Calculated properties

[HSE06] RbBaI3 in No. 63: calculated energy gap = 4.65 eV
[r2SCANh] K4Na3Tl2Lu9O18 in No. 12: V/N = 14.7 Å^3/atom
[r2SCAN+U fit to orders] CoVO3 in P-1, transition: Néel: magnon band width W_mag (fit to spin configurations) = 108 meV, magnon velocity from energy mapping = 8.0 km s⁻¹
[rev-vdW-DF2] LuSBr in No. 59: D_calc = 5.72 g/cm^3 [observed: density = 5.67 g/cm³ (FeOCl type, X-ray density)]
[r2SCANh] CsLuO2 in No. 129: calculated energy gap = 4.18 eV
[r2SCAN] KBaLaI6 in No. 43: V/N = 54.8 Å^3/atom
[HSE06] TlNdSe2 in No. 166 (remark: 4f levels left out): calculated direct band gap = 2.45 eV
[r2SCAN] ZrNbSi in No. 129: calculated energy gap = 0.00 eV
[r2SCAN] Th7Ni3 in P63mc: D_calc = 11.55 g/cm^3, cohesive energy = 5.81 eV atom⁻¹, total density of states (TDOS) at EF = 1.08 per eV per atom
[r2SCAN] Mg3V2O5 in No. 12: total magnetic moment per atom = 0.00 Bohr magnetons per atom
[r2SCAN+U] UO2 in Pnma: total magnetic moment per atom = 0.00 Bohr magnetons per atom
[r2SCAN] orthorhombic perovskite CuSeO3, bands: r2scan: energy width W of the d bands nearest the Fermi level = 0.73 eV, maximum hopping amplitude t_max of the frontier d bands = 0.073 eV, dimensionality of the strong-hopping network = 1, spread of the on-site energies of the frontier d orbitals = 0.00 eV
[r2SCAN] NaSnSb in No. 186: calculated energy gap = 0.08 eV
[r2SCAN+rVV10] CsCl-type CsI in Pm-3m: total magnetic moment per atom = 0.00 Bohr magnetons per atom
[r2SCAN+U] spinel NiFe2O4 in No. 227: D_calc = 5.17 g/cm^3 [observed: density = 5.38 g/cm³ (theoretical (fully dense) density)]
[HSE06] KLaGeS4 in No. 4: calculated energy gap = 3.35 eV [observed: band gap = 3.34 eV]